Within WC, NaRb$_{5}$O$_{2}$Te (P4/mmm) is found to have a calculated energy gap of 0.69 eV.
Al$_{2}$Pd$_{5}$La (I4/mmm) was studied in r2SCAN, where its calculated energy gap equals 0.00 eV.
AlLiCl$_{4}$ (I-4) was studied in PBE0, where its calculated energy gap equals 7.92 eV.
Within LDA, AuGeAs (P3m1) is found to have a calculated energy gap of 0.00 eV.
Within PBEsol, ZnLaGe (P6/mmm) is found to have a calculated energy gap of 0.00 eV.
Within MS1, Cr$_{3}$C (Immm) is found to have a calculated energy gap of 0.00 eV.
Ga$_{2}$In$_{2}$NAs$_{3}$ (P3m1) was studied in HSE06, where its calculated energy gap equals 0.00 eV.
KYS2 (P-3m1) was studied in revPBE0, where its calculated energy gap equals 4.20 eV. Experiment gives KYS2 (R-3m) a band gap of 4.01 eV (doped, band edge in photoluminescence excitation).
Within HSE06, BiCuLi$_{2}$ (F-43m) (remark: doubtful) is found to have a calculated energy gap of 0.21 eV.
K$_{2}$GeCl$_{6}$ (I4/m) was studied in HSE06, where its calculated energy gap equals 3.35 eV.
ScAgS$_{2}$ (P-4m2) was studied in HSE06, where its calculated energy gap equals 2.81 eV.
Within HSE06, CuPd$_{2}$Sn (Fm-3m) is found to have a calculated energy gap of 0.00 eV.